Computed values

## Zr5CTe3 [P2_1/m], no spin
DFT (r2SCAN) results
calculated energy gap: 0.0 eV

## ZrTaGa4 [I-4m2]
DFT (r2SCAN) results
calculated energy gap: 0.0 eV

## GdLuO3 [Pnma]
hybrid DFT (HSE06) results
calculated energy gap: 6.1 eV

## Mg3BiN [P6_3/mmc]
DFT (r2SCAN) results
calculated energy gap: 0.0 eV

## Cu3AsS4 [R3m]
hybrid DFT (HSE06) results
calculated energy gap: 0.0 eV
experiment: Cu3AsS4 (Pmn21): band gap 1.24 eV

## BeGa2O4 [R-3]
hybrid DFT (HSE06) results
calculated energy gap: 5.0 eV

## Na3V(SO4)3 [R3c]
DFT (r2SCAN) results
calculated energy gap: 1.0 eV

## Ba24IrSb7(BO3)8 [P-3m1]
HSEsol results
calculated energy gap: 1.8 eV

## MgBeF4 [Ia-3d]
hybrid DFT (HSE06) results
calculated energy gap: 9.7 eV

## ZnAl3GeN5 [P1]
DFT (r2SCAN) results
calculated energy gap: 3.4 eV

## Li3Zn2SbO6 [C2/m]
hybrid DFT (HSE06) results
calculated energy gap: 4.5 eV

## CdSnSbP [Cc]
hybrid DFT (HSE06) results
calculated energy gap: 0.6 eV

## Ti8CN4 [P-4m2]
hybrid DFT (HSE06) results
calculated energy gap: 0.0 eV

## MgIn2S4 [Imma]
hybrid DFT (HSE06) results
calculated energy gap: 2.0 eV

## AgIrO3 [Pmma]
r2SCANh results
calculated energy gap: 0.0 eV

## L21 Cu2TiIn
hybrid DFT (HSE06) results
calculated energy gap: 0.0 eV

## Ag2MgSiSe3S [Cm]
DFT (r2SCAN) results
calculated energy gap: 1.4 eV

## Ba4O3(O2) [R-3m]
hybrid DFT (HSE06) results
calculated energy gap: 3.7 eV

## FrRb11(OCN)12 [C2]
r2SCANh results
calculated energy gap: 5.9 eV

## HgScIO6 [P-31c]
hybrid DFT (HSE06) results
calculated energy gap: 2.6 eV

## ZnSi2CN2 [P63mc]
DD-RSH-CAM with spin-orbit coupling results
calculated energy gap: 5.5 eV

## Pt35SnS36 [Pmm2]
r2SCANh results
calculated energy gap: 0.7 eV

## Al2O3 [R-3]
hybrid DFT (HSE06) results
calculated energy gap: 7.3 eV
experiment: Al2O3 (R-3c): band gap 9.6 eV (XPS valence edge plus core-level electron energy loss onset)

## sodium orthotitanate [Cmcm]
PBE0 results
calculated energy gap: 5.6 eV